formula  symmetry  case  lab value  theory  cell volume per atom [A^3/atom]
Sn<sub>2</sub>GeSi  #160  +3% (0001) biaxial strain  -  DFT-PBEsol  29
CaMgTe<sub>2</sub>  #123  -  -  PBEsol+D3(BJ)  27
SnCdPb<sub>2</sub>Se<sub>4</sub>  #160  -  -  MACE-MPA-0 (machine-learned potential)  28
TiCu2Zn  F-43m  -  -  WC  13
AgV<sub>5</sub>  #10  -  -  DFT (r2SCAN)  14
GaPt<sub>3</sub>Ba<sub>2</sub>  #25  -  -  DFT (r2SCAN)  26
SrBiBS4  C2/m  -  -  DFT-PBEsol  22
Rh<sub>4</sub>Cu<sub>3</sub>Ge<sub>2</sub>  #164  -  -  MACE-MPA-0 (machine-learned potential)  13
Hg6 S1 Se1 Te4  C2, no. 5  -  -  r²SCAN+rVV10  29
AlBNP  #26  -  -  LAK  12
In<sub>3</sub>Ni<sub>2</sub>  #164  uniaxial strain ∥ [11-20]: +1.6%  unstrained In3Ni2 (P-3m1): volume 17.65 Å³/atom (diffraction)  DFT (LDA)  17
FeNi2Te4  C2/m  +3% biaxial strain in the (001) plane  -  r²SCAN+rVV10  20
Ga<sub>6</sub>P<sub>3</sub>As<sub>2</sub>Sb  #25  -  -  DFT (r2SCAN)  22
AlScCs<sub>2</sub>Te<sub>4</sub>  #5  +2% (001) biaxial strain  -  DFT (LDA)  40
AlIn<sub>2</sub>PSb<sub>2</sub>  #8  at a pressure of 1 GPa  -  hybrid DFT (HSE06)  29
Th3P4-type trizirconium tetranitride  -  +1% (110) biaxial strain  unstrained Zr3N4 (I-43d): volume 10.94 Å³/atom (diffraction)  PET-OMat-S (machine-learned potential)  11